half-Heusler HfNiSn (F-43m), at 4 GPa | GW (G0W0@PBE) | calculated energy gap 1.0 eV; vs lab value: HfNiSn (half-Heusler, F-43m): band gap 0.22 eV (approximate, undoped)
hexagonal NbC (P63/mmc) | PET-MAD-S 1.6 (machine-learned potential) | C44 130.7 GPa | ν_VRH 0.290 | vL (polycrystal) 8.115 km/s | vt (polycrystal) 4.410 km/s | Debye temperature from elastic constants 650.3 K; vs lab value: NbC (Fm-3m): Poisson's ratio 0.22 (experiment of Brown et al. 1966); NbC (NaCl type, Fm-3m): Debye temperature 761 K (calorimetric)
KH (Fm-3m) | GGA-PBEsol | Voigt–Reuss–Hill shear modulus 11.14 GPa | VRH Young's modulus 26.71 GPa | C11 32.13 GPa | C12 6.15 GPa | C44 10.05 GPa | maximum zone-centre vibrational frequency of the computational cell 651.3 1/cm
KYO2 (R-3m) | GGA-PBEsol | volume 16 Å3/atom